DFT results

SrAg2Zn2 (I4/mmm) by revPBE (remark: doubtful: it relaxed to a cell whose proportions differ from the given one's by over 8%) => DOS within ~0.2 eV of E$_F$ 0.468 states/eV per atom
beta-lead fluoride, ε$_{biax}$ = -1.5% in the (111) plane by LDA => mean atomic volume 16 Å³ per atom; vs experimental value: unstrained PbF2 (Fm-3m): volume 18.02 Å³/atom (diffraction)
MgPbCl$_2$Br$_2$ (Cm) by PET-OMat-S+D3(BJ) (machine-learned potential) => K$_0$ 18 GPa
ZrGeO4 (Pmn21), +3% biaxial strain in the (100) plane by AM05 => orientationally averaged effective hole mass (harmonic average) 1.975 m₀